First-principles data

tetragonal Nb₂Rh [No. 140] was studied in r2SCAN-L, where its density of states within about 0.2 eV of the Fermi level equals 0.840 states/eV per atom.
Within r2SCAN+D3(BJ), the (100) surface of tetragonal Na₂LiPSe₄ [No. 82] (14.2-Å-thick slab) (remark: doubtful: it includes the strain energy of another functional's geometry) is found to have a surface energy of 0.3 J/m².
The (100) surface of orthorhombic Ca₂MgPAs [No. 36] (8.4-Å-thick slab) was studied in HISS, where its theoretical smallest direct gap equals 1.389 eV.
In_Cd in orthorhombic CdHg₃STe₃ [No. 38] (1 out of 4) was studied in r2SCAN+rVV10, where its substitution energy equals 0.6 eV.
Within r2SCAN+rVV10, monoclinic TiPtSe₂Te₂ [No. 8] is found to have a volume of 24 Å³ per atom.
Within HSE06, Zr6CoIn2 [P-62m] is found to have a density of states within about 0.4 eV of the Fermi level of 0.857 states/eV per atom, a shear modulus (Hill average) of 53.06 GPa, a Young's modulus (Hill average) of 136.6 GPa, an elastic constant C11 of 177.6 GPa, an elastic constant C12 of 84.70 GPa and an elastic constant C13 of 64.84 GPa.
The (11-20) surface of hexagonal SrCuBi [No. 187] (4.5-Å-thick slab) was studied in r2SCAN, where its surface energy equals 0.7 J/m².
The (11-20) surface of ZrAuIn [P63mc] (4.6 Å film) was studied in r2SCAN, where its work function equals 4.4 eV.
Within SCAN, V_Sn (q = 0) (site 6 of 6) in monoclinic Sn₃Ge₂ [No. 5] (30 atoms/cell) is found to have a density of states within about 0.4 eV of the Fermi level of 0.275 states/eV per atom.
Within LDA, orthorhombic Cs₄HF₂Br [No. 47] is found to have a volume of 30 Å³ per atom.
The (10-10) surface of trigonal RhCo [No. 164] (6.8-Å-thick slab) was studied in HSE06 (remark: doubtful: it includes the strain energy of another functional's geometry), where its surface energy equals 2.2 J/m².
Within HSE06@PBE, the (11-20) surface of LaLuO3 [P3m1] (3.7 Å film) is found to have an electron affinity of 1.4 eV.
Within r2SCAN, Si_P in a sheet of RhPCl₂ (1 out of 9) (remark: doubtful) is found to have a work function of 6.9 eV.
Within PET-OMat-S (machine-learned potential), InAl2P2Sb [Imm2] is found to have an elastic Debye temperature of 311.7 K.
Within TM, Ag_Ti in FeB-type TiSi (1 out of 16) (remark: doubtful: it includes the strain energy of another functional's geometry) is found to have a substitution energy of 3.4 eV.
Within HSE06, trigonal TaW₄MoN₆ [No. 156] is found to have a density of states within about 0.4 eV of the Fermi level of 0.537 states/eV per atom.
Within r2SCAN+rVV10, the (100) surface of tetragonal TaCo₄Ga₃ [No. 139] (4.1-Å-thick slab) is found to have a density of states within about 0.2 eV of the Fermi level of 0.573 states/eV per atom, a spin polarisation near the Fermi level of -64.79 % and a largest spin moment on one atom of 1.398 μB.
Within HSE06, As_S in tetragonal MgAg₂SnS₄ [No. 111] (1 out of 16) is found to have a theoretical widest gap near the Fermi level of 1.001 eV, a theoretical gap between filled and empty levels of 1.001 eV, a net spin moment of the cell of 1 μB and a largest spin moment on one atom of 0.363 μB.
The (100) surface of Fe2RhAu [I4/mmm] (7.6 Å film) was studied in r2SCAN, where its net magnetic moment equals 1.8 μB per atom.
Within LDA (VWN), hexagonal Ba₃Sr [No. 187] is found to have a theoretical band gap of 0.0 eV.
The (110) surface of tetragonal Y₃PdZn₂ [No. 123] (7.5-Å-thick slab) was studied in HSE06 (remark: doubtful: it includes the strain energy of another functional's geometry), where its surface energy equals 1.2 J/m².
Within optB88-vdW, MgCdTi2N4 [Pc] is found to have a hole mass (harmonic mean over directions) of 1.019 m_e.
Within r2SCAN+rVV10, the (110) surface of BeCdO2 [I-42d] (6.5 Å film) is found to have an ionization potential of 6.0 eV.
A nanosheet of monoclinic InGa₅Te₃Se₃ [No. 8] (2 ML) was studied in MS-PBEl, where its theoretical band gap equals 1.6 eV.
Sn_Bi in monoclinic NiBiF₅ [No. 15] (1 out of 4) was studied in PBEsol (remark: not the ground state), where its substitution energy equals 0.5 eV.
triclinic VMnS₄ [No. 2] was studied in r2SCAN+rVV10, where its density of states within about 0.4 eV of the Fermi level equals 0.338 states/eV per atom, its spin polarisation near the Fermi level equals 80.67 % and its largest spin moment on one atom equals 3.189 μB.
Pb5HgTe6 [C2/m] was studied in LDA (remark: doubtful: it includes the strain energy of another functional's geometry), where its formation energy equals -0.3 eV per atom.
Within OFR2, Ir_W (q = 0) in cubic WIr₇ [No. 225] (32-atom host supercell, W-rich regime) is found to have a formation energy of 1.4 eV.
Within HSE06, the (100) surface of tetragonal MgCd₄Se₅ [No. 82] (19.1-Å-thick slab) is found to have an electron affinity of 4.8 eV.
Cuᵢ (q = 0) in cubic CuF₃ [No. 204] (32-atom host supercell, F-rich regime) was studied in PET-MAD-S 1.6 (machine-learned potential), where its formation energy equals 3.2 eV.
Ca2CuO3 [Immm] was studied in PBEsol, where its density of states within about 0.4 eV of the Fermi level equals 0.124 states/eV per atom.
R-Nb₂O₅ [No. 12] was studied in MACE-MPA-0 (machine-learned potential), where its volume equals 15 Å³ per atom. Experiment gives it a volume of 14.64 Å³/atom (diffraction).